DFT results

Formula  Space group  System  expt.  Method  Remark  Cell volume per atom [Å³/atom]
ScPb₂TaO₆  Pmm2, no. 25  -  -  DFT (PBE)  -  14.2
WMoTe₄  C2/m, no. 12  +1.6% uniaxial strain along [001]  -  rev-vdW-DF2  -  25.7
AuSbPI  Pmc2₁, no. 26  at 4 GPa  -  PBE+D3(BJ)  -  23.0
MgHgS₂  R3m, no. 160  -  -  rev-vdW-DF2  -  22.0
GeSiO₄  P2₁, no. 4  -  -  DFT (PBEsol)  -  14.8
silicon dioxide  Cc, no. 9  +3% uniaxial strain along [010]  unstrained SiO2 (Cc): volume = 14.65 Å³/atom (diffraction)  PET-OMat-S (machine-learned potential)  -  16.2
cotunnite-type calcium fluoride  -  -3% uniaxial strain along [010]  unstrained CaF2 (Fm-3m): volume = 13.50 Å³/atom (100 K, diffraction)  PET-OMat-S (machine-learned potential)  -  12.7
Pb₂SnTiO₆  P4/mmm, no. 123  -  -  DFT (PBEsol)  -  12.8
GeSi₂  Imma, no. 74  -  -  GFN1-xTB (tight binding)  -  22.7
Mo₂SeTe₃  P-6m2, no. 187  +0.5% biaxial strain in the (0001) plane  -  rev-vdW-DF2  -  24.2
TaSi₄C₅  R3m, no. 160  -  -  DFT-LDA  -  10.9
La₂MnFeO₆  R-3, no. 148  -1% uniaxial strain along [0001]  -  DFT (PBEsol)  not the ground state  11.6